Q: What does DFT (r2SCAN) give for Ti2NiAl3 (No. 166)?
A: The average volume per atom is 14.7 Å³/atom.

Task: estimate the DFT (r2SCAN) result for MgV2O6 (No. 12).
Answer: lattice parameter a 9.741 Å, b-axis length 3.447 Å, unit-cell parameter c 7.014 Å, mean NN distance 1.737 Å, lattice parameter β (conventional cell) 98.08 degrees and minimum first-shell coordination distance d_min of V 1.635 Å
As measured, it has a = 9.28, b = 3.501, c = 6.731 Å (powder, X-ray diffraction, on the paper's own axes).